Ga3P2Sb (Cm) | MS-PBEl | calculated energy band gap 0.37 eV; vs measured: Ga3P2Sb (alloy, F-43m): band gap 1.7 eV (film, spectroscopic ellipsometry)
U2Ru2Sn (P4/mbm), Zn substituting for Sn, 1 in 6 | HSE06 | average DOS within approximately ±0.4 eV of the Fermi level 0.726 states/eV per atom
Sc2PdAg (Fm-3m), neutral Pd vacancy, 32-atom cell, from the pure elements | r²SCAN+SOC | E_form 2.60 eV
TiTa2Te4 (C2/m), (110) surface, 10.4 Å film | PBEsol | vacuum work function 4.47 eV
Sc4CoPd2Zn (R-3m) | r2SCAN | formation enthalpy -0.61 eV per atom
Ti2Ta3Si4 (P2_1/c) | HSE06 | average DOS within approximately ±0.4 eV of the Fermi level 0.316 states/eV per atom
3C-carborundum (F-43m), Si-site vanadium, 12.5% V substitution | LDA | calculated largest energy gap near the Fermi level 1.540 eV | calculated gap between the highest occupied and lowest unoccupied levels 0.000 eV; vs measured: undoped SiC (3C, F-43m): band gap 2.39 eV
Co4ZnAl5 (P4/mmm) | vdW-DF | average DOS within approximately ±0.2 eV of the Fermi level 0.515 states/eV per atom
Pt3Ni4 (R3m) | PET-OMat-S (machine-learned potential) | formation enthalpy 0.00 eV per atom
TiNi2Si3 (I4/mmm), Ni-site Cu (5-fold site), 1 out of 16 | r²SCAN+rVV10 | average DOS within approximately ±0.4 eV of the Fermi level 0.430 states/eV per atom
In5P2As3 (C2), (100) facet, slab thickness = 4.7 Å | PBEsol | IP 4.67 eV
InBi4Se7 (P-3m1), neutral Se monovacancy (site 3 of 4), 36-atom host supercell, chemical potentials taken from the elemental phases | LDA (remark: doubtful: it includes the strain energy of another functional's geometry) | E_form 1.73 eV
Y3InS (Cmcm) | HISS | average DOS within approximately ±0.2 eV of the Fermi level 0.629 states/eV per atom
Cs2Cd2SPo2 (C2/m) | HSE06 | minimum atomic pair distance r_min 2.504 angstrom
ScNbC2 (P63/mmc) | PET-MAD-S 1.6 (machine-learned potential) | mean atomic volume 11.9 Å³/atom
Nb8Cu3NiAl12 (R-3m) | PET-OMat-S (machine-learned potential) | bulk modulus K 143 GPa
Ge7Si (P1), Si-site Mn, 1 out of 4 | PBE0 | calculated gap between the highest occupied and lowest unoccupied levels 0.000 eV | net spin magnetic moment per cell 3 Bohr magnetons | max. atomic spin moment m_s 4.017 Bohr magnetons
ScTiSi (P4/nmm), (001) facet, slab thickness = 14.3 Å | r²SCAN+rVV10 | calculated energy band gap 0.00 eV
Sn2Ge2S3Se5 (Pm), nanosheet, 1 ML | r²SCAN+rVV10 (remark: doubtful) | IP 6.38 eV
InAlSe2 (P-1), (010) facet, slab thickness = 20.2 Å | HSE06 | calculated direct band gap 1.757 eV
CaCo6As4 (P-6m2), Co-site Pd (11-fold site), 1 out of 18 | r2SCAN | average DOS within approximately ±0.4 eV of the Fermi level 0.662 states/eV per atom
Hf5Nb3CN7 (Pm), neutral Nb monovacancy (site 2 of 3), 32-atom host supercell | r²SCAN+SOC | average DOS within approximately ±0.4 eV of the Fermi level 0.272 states/eV per atom
TiSnPt2Se8 (P3m1), Sb substituting for Sn, 1 in 4 | r²SCAN+SOC | average DOS within approximately ±0.4 eV of the Fermi level 0.235 states/eV per atom
TiTaMn (I4mm), (110) facet, slab thickness = 10.7 Å | LDA | vacuum work function 4.66 eV
InGa3Se4 (Pmm2), Se-site Sb (site 2 of 4), 1 out of 16 | HSE06+D3(BJ) (remark: doubtful: it includes the strain energy of another functional's geometry) | substitutional energy 2.51 eV
ZrSe2I2 (C2/m) | PET-MAD-S 1.6+D3(BJ) (machine-learned potential) | bulk modulus K 19 GPa
MgMn4O8 (C2), O-site S (site 4 of 4), 1 out of 16 | LDA+U | net spin magnetic moment per cell 0.000 Bohr magnetons | max. atomic spin moment m_s 3.750 Bohr magnetons
Ni3AgSn2Bi (Cm), (010) facet, slab thickness = 4.2 Å | PBEsol | average DOS within approximately ±0.2 eV of the Fermi level 0.897 states/eV per atom
SnGeSi5C3 (Cm) | r2SCAN | density ρ 4.027 g/cm^3 | average nearest-neighbour interatomic distance 1.944 angstrom | a-axis length 18.25 angstrom | cell parameter along the b axis 3.454 angstrom | c 4.989 angstrom | angle β between the conventional lattice vectors a and c 105.3 degrees
HfPdNi (I4mm) | LDA (remark: doubtful: it includes the strain energy of another functional's geometry) | formation enthalpy -0.60 eV per atom
Sn5CdSe6 (C2/m) | HSE06 | calculated energy band gap 0.37 eV
Ni2AuSn4 (R-3m), neutral Ni self-interstitial, 28-atom host supercell, chemical potentials taken from the elemental phases | r2SCAN | E_form 0.19 eV